DFT results

β-GaSe (space group P63/mmc) (+1.5% uniaxial strain along [1-100]) was studied in GLLB-SC, where its computed E_g equals 1.6 eV. Measurements on unstrained GaSe (P63/mmc) find a band gap of 2.0 eV.
rock-salt SrO (space group Fm-3m) was studied in DD-PBE0, where its computed E_g equals 5.6 eV. Measurements on it find a band gap of 6.0 eV.
Within HSE06, Mg2Hg2S3Se (space group R3m) is found to have a computed E_g of 1.1 eV.
Within PBEsol, tetragonal CaPt2B2C (space group No. 139) is found to have a computed E_g of 0.0 eV.
orthorhombic BeSiN2 (space group Pna21) was studied in LDA, where its computed E_g equals 4.9 eV.
orthorhombic intermetallic ScYPtGa (space group No. 38) was studied in PBEsol, where its computed E_g equals 0.0 eV.
Within SCAN0, AlN (space group P42/mnm) is found to have a computed E_g of 6.5 eV. In experiments on AlN (wurtzite, P63mc), the band gap is 6.2 eV (298 K).
Within HSE06, triclinic MgGa2S3Te (space group No. 1) is found to have a computed E_g of 3.1 eV.
Within HSE06, monoclinic MgCdHgS3 (magnesium cadmium mercury sulfide) (space group No. 8) is found to have a computed E_g of 2.1 eV.
tetragonal BaPdGeSi2 (space group No. 107) was studied in PBEsol, where its computed E_g equals 0.0 eV.
monoclinic RhCuTe4 (rhodium copper telluride) (space group No. 10) (-1.6% uniaxial strain parallel to [100]) was studied in HSEsol, where its computed E_g equals 0.0 eV.
Cr3Si-type Mo3Sn was studied in HSE12s, where its computed E_g equals 0.0 eV.
Within SCAN, tetragonal SnGe4C (space group No. 119) (at 3 GPa) is found to have a computed E_g of 0.0 eV.
Within HSEsol, orthorhombic intermetallic TaPtAl (space group No. 74) is found to have a computed E_g of 0.0 eV.
tetragonal Hf2SnSb3 (hafnium tin antimonide) (space group No. 115) ((100) plane strained biaxially by +0.75%) was studied in HISS, where its computed E_g equals 0.0 eV.
Within HSE06, monoclinic Sn7Ge6Pb2Si (space group No. 6) is found to have a computed E_g of 0.0 eV.